Computed values

At the DD-RSH-CAM level, Sr<sub>2</sub>SnO<sub>4</sub> (space group Cmce) (biaxially strained by -1% in the (100) plane) shows a calculated smallest direct gap of 6.580 eV. When unstrained Sr2SnO4 (Cmce) is measured, the optical gap is 4.6 eV (roughly, at an unstated temperature, by optical absorption).
According to hybrid DFT (HSE06), Mg<sub>2</sub>CdO<sub>3</sub> (space group P-3m1) (biaxially strained by +1.6% in the (10-10) plane) has a calculated smallest direct gap of 3.415 eV.
According to DFT (r2SCAN), Ba2SrSeO6 (space group Fm-3m) (on the lattice of Ba2CaSeO6) has a calculated smallest direct gap of 3.892 eV.
At the DFT (LDA) level, CaAuO<sub>2</sub> (space group C2/m) shows a calculated smallest direct gap of 1.650 eV.
At the hybrid DFT (HSE06) level, Ca<sub>2</sub>Zn<sub>3</sub>Se<sub>4</sub>Te (space group R3m) shows a calculated smallest direct gap of 1.476 eV.
According to vdW-DF-C09, ordered Mg<sub>0.5</sub>Zn<sub>0.5</sub>Te (space group Pmc2<sub>1</sub>) (biaxially strained by +1.2% in the (100) plane) has a calculated smallest direct gap of 1.610 eV.
At the PBEsol+D3 level, ordered Cd<sub>0.5</sub>Zn<sub>0.5</sub>Se<sub>0.5</sub>Te<sub>0.5</sub> (space group R3m) shows a calculated smallest direct gap of 0.577 eV.
At the r2SCAN50 level, AlGaSnI<sub>6</sub> (space group R3) (+0.5% strain applied along the [1-100] axis) shows a calculated smallest direct gap of 5.052 eV.
At the DFT (PBEsol) level, Mg<sub>3</sub>MoP<sub>4</sub> (space group Pmn2<sub>1</sub>) (+1% [100] uniaxial strain, lateral dimensions fixed) shows a calculated smallest direct gap of 0.939 eV.
At the hybrid DFT (HSE06) level, Rb2K2BeAsP (space group R3m) (-3% uniaxial strain along [11-20], other dimensions held) shows a calculated smallest direct gap of 1.648 eV.
According to evGW0@r2SCAN, Ga3Al2BAs6 (space group P3m1) has a calculated smallest direct gap of 0.786 eV.
At the DFT (PBEsol) level, BaCa3Se4 (space group Cmmm) shows a calculated smallest direct gap of 1.783 eV.
According to PBEsol+D3(BJ), LiHgBr<sub>3</sub> (space group C2/m) (biaxially strained by -1% in the (001) plane) has a calculated smallest direct gap of 1.827 eV.
At the CAM-B3LYP level, vacancy-ordered double perovskite Cs<sub>2</sub>GeCl<sub>6</sub> (space group Fm-3m) shows a calculated smallest direct gap of 6.672 eV.
According to HSE06+D3, H<sub>5</sub>NCl<sub>2</sub> (space group Imm2) (at 2 GPa) has a calculated smallest direct gap of 7.175 eV.
According to evGW@r2SCAN, ordered TiPtGe<sub>0.5</sub>Si<sub>0.5</sub> (space group R3m) has a calculated smallest direct gap of 2.020 eV.
At the DFT (r2SCAN) level, SiO2 (space group Pbca) shows a calculated smallest direct gap of 6.870 eV. As measured, SiO2 (P42/mnm) has an optical gap of 8.75 eV (single crystal, 290 K, optical absorption threshold).
According to HISS+SOC, AgHg<sub>2</sub>GaS<sub>4</sub> (space group I-42m) (biaxially strained by +1% in the (001) plane) has a calculated smallest direct gap of 1.701 eV, an energy relative to the unstrained cell of 0.890 meV/atom and a mean in-plane stress, positive in tension of 0.599 GPa.
According to HSE06+D3, C<sub>2</sub>BiO<sub>3</sub> (space group C2/m) (-2.4% biaxial strain in (100), no Poisson relaxation) has a calculated smallest direct gap of 3.756 eV, an energy relative to the unstrained cell of 10.58 meV/atom and a mean in-plane stress, positive in tension of -4.710 GPa.
According to HISS, Hf<sub>2</sub>SnSSe<sub>5</sub> (space group P3m1) has a calculated smallest direct gap of 2.020 eV.
At the DSH level, Sr<sub>2</sub>CuInO<sub>3</sub>S (space group P4/nmm) (biaxially strained by +1.6% in the (001) plane) shows a calculated smallest direct gap of 2.946 eV. Measurements on unstrained Sr2CuInO3S (P4/nmm) find a band gap of 2.29 eV (powder, diffuse reflectance).
At the HSEsol level, KN3 (space group R-3m) shows a calculated smallest direct gap of 5.781 eV.
At the PBE0 level, BSi<sub>2</sub>As (space group I-42d) shows a calculated smallest direct gap of 1.273 eV.
According to rVV10, C<sub>4</sub>N<sub>6</sub> (space group Cmce) (at 4 GPa) has a calculated smallest direct gap of 1.088 eV.